First-principles data

1. Os3CoGd2Ge4 (space group P-4m2): r²SCAN volume 17.4 Å³ per atom
2. In2FeLi3O6 (space group C2/m): r²SCAN+U volume 10.3 Å³ per atom
3. Cu2AlBS4 (space group I-4): r²SCAN+rVV10 volume 16.0 Å³ per atom
4. Ba4AsS2 (space group Cmcm): r²SCAN volume 37.1 Å³ per atom
5. AlTaTiC (space group P63mc): r²SCAN volume 14.0 Å³ per atom
6. LuGe (space group Cmcm): r²SCAN volume 21.1 Å³ per atom
7. LaIn5 (space group Immm): r²SCAN volume 26.7 Å³ per atom
8. azane (NH3) (space group P213): r²SCAN+rVV10 volume 7.3 Å³ per atom
9. InBiCa2O6 (space group R3): r²SCAN volume 13.6 Å³ per atom
10. Zr2NiP (space group P21/m): r²SCAN volume 16.7 Å³ per atom
11. Al2Ca2BaO6 (space group P21/c), spin polarization neglected: r²SCAN volume 14.4 Å³ per atom
12. PdMnGe (space group P-62m): r²SCAN volume 15.4 Å³ per atom [observed: volume 15.17 Å³/atom (diffraction)]